## GaAu, slab model of the (10-10) surface, roughly 10 Å in thickness, outermost Ga sites occupied by Pb
DFT-LDA results
remark: doubtful
near-Fermi-level density of states (DOS, window half-width ≈ 0.2 eV): 0.385 states/eV per atom

## AlCuCoIr(110) surface in F-43m, No. 216, film 6.2 angstroms in thickness
HSE06 hybrid DFT results
near-Fermi-level density of states (DOS, window half-width ≈ 0.2 eV): 0.295 states/eV per atom
spin polarization near the Fermi level: -7.29 %
highest spin magnetic moment among all atomic sites: 1.933 μB

## MoV2Ge6(001) surface in C222, No. 21, film 6.6 angstroms in thickness
HSE06 hybrid DFT results
near-Fermi-level density of states (DOS, window half-width ≈ 0.2 eV): 0.400 states/eV per atom
spin polarization near the Fermi level: -4.54 %
highest spin magnetic moment among all atomic sites: 2.036 μB

## Sn2MnTe4 in C2/m, (100) surface, 6.8 Å film
HSE06 hybrid DFT results
near-Fermi-level density of states (DOS, window half-width ≈ 0.2 eV): 0.314 states/eV per atom
spin polarization near the Fermi level: 23.40 %
highest spin magnetic moment among all atomic sites: 4.269 μB

## NbCs2Cl4I2 in I4/mmm, No. 139
OFR2 results
near-Fermi-level density of states (DOS, window half-width ≈ 0.2 eV): 1.203 states/eV per atom

## CuYbSb2, slab model of the (100) surface, thickness: approx. 13 Å
DFT-LDA results
near-Fermi-level density of states (DOS, window half-width ≈ 0.2 eV): 0.488 states/eV per atom

## Mg2Si in P4/nmm
mBEEF results
near-Fermi-level density of states (DOS, window half-width ≈ 0.2 eV): 0.246 states/eV per atom

## LaAu4 in I4/mmm, (001) surface, 4.8 Å film
HISS results
remark: doubtful
near-Fermi-level density of states (DOS, window half-width ≈ 0.2 eV): 0.373 states/eV per atom

## ZnZr2N(001) surface in Cmcm, No. 63, film 6.6 angstroms in thickness
DFT (PBEsol) results
near-Fermi-level density of states (DOS, window half-width ≈ 0.2 eV): 0.652 states/eV per atom

## GaNiCoHf(110) surface in F-43m, No. 216, film 8.5 angstroms in thickness
HSE06 hybrid DFT results
near-Fermi-level density of states (DOS, window half-width ≈ 0.2 eV): 0.321 states/eV per atom
spin polarization near the Fermi level: -8.28 %
highest spin magnetic moment among all atomic sites: 1.744 μB

## Mn3P, slab model of the (001) surface, thickness: approx. 9 Å
DFT (PBEsol) results
remark: not the ground state; doubtful
near-Fermi-level density of states (DOS, window half-width ≈ 0.2 eV): 0.921 states/eV per atom
spin polarization near the Fermi level: -12.15 %
highest spin magnetic moment among all atomic sites: 2.853 μB

## Pt5Rh in P4/mmm, No. 123
SCAN+rVV10 results
near-Fermi-level density of states (DOS, window half-width ≈ 0.2 eV): 1.653 states/eV per atom

## TiZrB4 in P6/mmm, No. 191
r²SCAN+D3(BJ) results
near-Fermi-level density of states (DOS, window half-width ≈ 0.2 eV): 0.118 states/eV per atom

## Mn2La2O3Se2 in I4/mmm, No. 139
DFT (PBEsol) results
remark: not the ground state
near-Fermi-level density of states (DOS, window half-width ≈ 0.2 eV): 0.435 states/eV per atom
spin polarization near the Fermi level: -18.03 %
highest spin magnetic moment among all atomic sites: 3.486 μB
lab value: ordered moment 4.223 μB (for Mn, 12 K, time-of-flight neutron powder diffraction)

## ZnIrCrTi in F-43m, No. 216
HSE12 results
near-Fermi-level density of states (DOS, window half-width ≈ 0.2 eV): 0.026 states/eV per atom
spin polarization near the Fermi level: 100 %
highest spin magnetic moment among all atomic sites: 3.469 μB

## MoPd12 in Im-3, (001) surface, 3.7 Å film
TM results
near-Fermi-level density of states (DOS, window half-width ≈ 0.2 eV): 1.543 states/eV per atom

## Pd2LaGeSb(110) surface in P4/nmm, No. 129, film 4.5 angstroms in thickness
mBEEF results
near-Fermi-level density of states (DOS, window half-width ≈ 0.2 eV): 0.652 states/eV per atom

## Sn3PtRh2La3(10-10) surface in P-62m, No. 189, film 6.5 angstroms in thickness
DFT (PBEsol) results
near-Fermi-level density of states (DOS, window half-width ≈ 0.2 eV): 0.643 states/eV per atom

## Sc5SnBi4 in I4/m
HSE06 hybrid DFT results
near-Fermi-level density of states (DOS, window half-width ≈ 0.2 eV): 0.228 states/eV per atom

## V2NiS4(001) surface in C2/m, No. 12, film 10.4 angstroms in thickness
vdW-DF2 results
near-Fermi-level density of states (DOS, window half-width ≈ 0.2 eV): 0.849 states/eV per atom

## Mo4VTa5(110) surface in P4/mmm, No. 123, film 9.0 angstroms in thickness
r²SCAN+SOC results
near-Fermi-level density of states (DOS, window half-width ≈ 0.2 eV): 0.902 states/eV per atom

## Sr3Cu4Al2 in C2/m, (110) surface, 8.0 Å film
HISS results
near-Fermi-level density of states (DOS, window half-width ≈ 0.2 eV): 0.541 states/eV per atom

## Ca2MgPd2 in Immm, (100) surface, 8.6 Å film
r2SCAN meta-GGA results
near-Fermi-level density of states (DOS, window half-width ≈ 0.2 eV): 0.493 states/eV per atom

## IrPtSi in F-43m, (110) surface, 9.9 Å film
DFT (PBEsol) results
near-Fermi-level density of states (DOS, window half-width ≈ 0.2 eV): 0.444 states/eV per atom

## PtHf3S4Te4 in P2/m, No. 10, 2D sheet, layer number N = 1
DFT-LDA results
near-Fermi-level density of states (DOS, window half-width ≈ 0.2 eV): 0.282 states/eV per atom

## FeCo5 in Cmmm, (010) surface, 5.3 Å film
r2SCAN meta-GGA results
near-Fermi-level density of states (DOS, window half-width ≈ 0.2 eV): 0.774 states/eV per atom
spin polarization near the Fermi level: -59.25 %
highest spin magnetic moment among all atomic sites: 2.932 μB

## IrRuLaP2(100) surface in P4/nmm, No. 129, film 8.4 angstroms in thickness
vdW-DF-C09 results
near-Fermi-level density of states (DOS, window half-width ≈ 0.2 eV): 0.570 states/eV per atom

## Bi3PtBa(010) surface in Pmn21, No. 31, film 19.6 angstroms in thickness
vdW-DF3-opt2 results
near-Fermi-level density of states (DOS, window half-width ≈ 0.2 eV): 0.462 states/eV per atom

## Zn2AgZr(110) surface in Fm-3m, No. 225, film 9.0 angstroms in thickness
DFT (PBEsol) results
near-Fermi-level density of states (DOS, window half-width ≈ 0.2 eV): 0.494 states/eV per atom

## MoTaAs2(10-10) surface in P-3m1, No. 164, film 5.7 angstroms in thickness
MS-PBEl results
near-Fermi-level density of states (DOS, window half-width ≈ 0.2 eV): 0.786 states/eV per atom

## InSe (indium(II) selenide), slab model of the (001) surface, thickness: approx. 9 Å
rMS-RPBEl results
near-Fermi-level density of states (DOS, window half-width ≈ 0.2 eV): 0.340 states/eV per atom

## AlMn3V2(110) surface in P4/mmm, No. 123, film 8.1 angstroms in thickness
DFT (PBEsol) results
remark: doubtful
near-Fermi-level density of states (DOS, window half-width ≈ 0.2 eV): 0.838 states/eV per atom
spin polarization near the Fermi level: -31.23 %
highest spin magnetic moment among all atomic sites: 1.933 μB